At the r²SCAN level, SrMgMn₂Ge₂ (P4/nmm, #129) shows an average volume per atom of 21.0 Å^3/atom. At the r²SCAN level, Re4Os3B3 (P63mc) shows an average volume per atom of 11.8 Å^3/atom. At the r²SCAN level, SiO₂N (Imma, #74) shows an average volume per atom of 14.2 Å^3/atom. According to r²SCAN, Eu₂O₂(CO₃) (Cmcm, #63) has an average volume per atom of 12.9 Å^3/atom. At the r2SCAN+rVV10 level, Cs₂GeI₂Cl₄ (I4/mmm, #139) shows an average volume per atom of 32.9 Å^3/atom. At the r²SCAN level, Ti₂SiO₆ (P4₂/mnm, #136) shows an average volume per atom of 9.5 Å^3/atom. At the r²SCAN level, Cu₃Fe₅S₉ (P1, #1) shows an average volume per atom of 18.9 Å^3/atom. At the r²SCAN level, Rb₂SnO₂ (P2₁2₁2₁, #19) shows an average volume per atom of 24.7 Å^3/atom. Experiment gives Rb2SnO2 (P212121) a volume of 24.10 Å³/atom (diffraction). At the r²SCAN level, Pd₆Si₂P (P6̄, #174) shows an average volume per atom of 14.2 Å^3/atom. At the r²SCAN level, CsTa(PO4)2 (R-3) shows an average volume per atom of 16.6 Å^3/atom. According to r²SCAN, Ni8B (Fm-3m) has an average volume per atom of 10.3 Å^3/atom. According to r²SCAN, Tl₂AgCoF₆ (Fm3̄m, #225) has an average volume per atom of 15.1 Å^3/atom.